First-principles data

Crystal	Space group	System	Functional	Remark	Result	lab value
trigonal ordered Cd0.5Hg0.5Se(11-20) surface	P3m1, trigonal	8.7 Å film	LDA	doubtful: it includes the strain energy of another functional's geometry	specific surface energy 0.32 J/m2	-
monoclinic Sc5InN6(100) surface	C2/m, monoclinic	9.6 Å film	PBE	-	IP 3.54 eV	-
monoclinic WMoS2Se2	Pm, monoclinic	neutral sulfur on the selenium site (S_Se) (site 4 of 4), 24-atom cell, from the pure elements	MACE-MPA-0+D3(BJ) (machine-learned potential)	-	energy of formation -0.47 eV	-
monoclinic AuAgTe4	P2/c, monoclinic	manganese-on-silver substitution (Mn_Ag), 1 in 4	PBEsol	doubtful	substitutional energy -0.15 eV	-
B2AsSb	R3m	-	PBEsol	-	mean atomic volume 15.8 Å³/atom	-
CdI2-type iron(II) iodide	-	neutral vacant iron site (Va_Fe), 24-atom cell	rev-vdW-DF2	-	average outward displacement of the defect's nearest neighbors 0.008 Å; maximum change in position of a host atom 0.057 Å	-
monoclinic SnGeSi10	Cm, monoclinic	-	PET-OMAD-S (machine-learned potential)	-	bulk modulus B_0 80 GPa	-
monoclinic Ba2SrCa3Hg4	Pm, monoclinic	-	PBEsol	-	mean separation ⟨d⟩ between strontium and its 6 closest neighbors 3.388 Å; mean separation ⟨d⟩ between barium and its 6 closest neighbors 3.485 Å	-
rhombohedral Ba2CuO2Br	R-3m, rhombohedral	neutral vacant barium site (Va_Ba), 24-atom cell, from the pure elements	PBE	doubtful: it includes the strain energy of another functional's geometry	energy of formation 6.14 eV	-
tetragonal strontium gallium tantalate	I4/m, tetragonal	-	r2SCAN	-	mean atomic volume 12.3 Å³/atom	volume 12.27 Å³/atom (298 K, diffraction)
monoclinic GaAlS3	C2/m, monoclinic	-	HSE06@PBE	-	theoretical band-gap energy 2.33 eV	-
trigonal CdZn2Se3(11-20) surface	P3m1, trigonal	4.2 Å film	PET-OMAD-S (machine-learned potential)	-	specific surface energy 0.29 J/m2	-
hexagonal titanium(11-20) surface	P6/mmm, hexagonal	9.1 Å film	PET-MAD-S 1.6 (machine-learned potential)	-	specific surface energy 2.30 J/m2	Ti (phase not stated): mean surface energy 1.7 J/m² (high temperature, printed temperature unit doubtful)
chalcopyrite copper aluminum disulfide(110) surface	-	9.4 Å film	PBE	-	IP 5.55 eV	-
tetragonal MnSnGe(100) surface	P4/nmm, tetragonal	6.5 Å film	SevenNet-0 (machine-learned potential)	not the ground state	specific surface energy 0.54 J/m2	-
hexagonal GaAl2N3	P63mc, hexagonal	neutral vacant aluminum site (Va_Al) (site 2 of 2), 48-atom cell	PBE	doubtful: the moment doesn't fit the electron count, so bands are partly filled on this k-mesh	theoretical maximum gap around the Fermi energy 1.475 eV; theoretical energy of the lowest unoccupied state relative to the highest occupied state 0.000 eV	GaAl2N3 (alloy, P63mc): band gap 4.87 eV (film, optical transmittance and reflectance)